First-principles data

Formula & Space group & System & Theory & Calculated band gap [eV] & expt. \\
\hline
AlSiCN & P3m1 & - & HSE06 hybrid DFT & 4.51 & - \\
baddeleyite-type TiO2 & P21/c & -1.5% biaxial strain in the (001) plane & HSE06 hybrid DFT & 3.89 & unstrained TiO2 (phase not stated): band gap = 3.0 eV (298 K) \\
Sb2S2Se & R-3m & - & PBE0-1/3 & 1.92 & Sb2S2Se (alloy, Pnma): band gap = 1.42 eV (film, optical transmission) \\
NaAgCdSiTe4 & I-4 & - & rSCAN & 1.48 & - \\
CdN6 & C2 & under 15 GPa & HSE06 hybrid DFT & 2.45 & - \\
Ba2CdSb2 & Cmc21 & - & SCAN & 0.66 & - \\
RbSrTlCl6 & P312 & on the lattice of CsSrTlCl6 & r2SCAN+D4 & 2.98 & - \\
Al3Ga2InSb6 & P3m1 & -2% isotropic strain within the (11-20) plane & r2SCAN+SOC & 0.18 & - \\
Mg2Si & P4/nmm & - & HSE06 hybrid DFT & 0.00 & Mg2Si (antifluorite, Fm-3m): band gap = 0.77 eV (0 K) \\
AuCuSb2 & Amm2 & - & HSE06 hybrid DFT & 0.00 & - \\
SrPbHf2O6 & Imm2 & - & DFT-LDA & 3.36 & - \\
ordered Ge0.5Si0.5C & P-4m2 & under 2 GPa & evGW0@PBEsol & 2.31 & - \\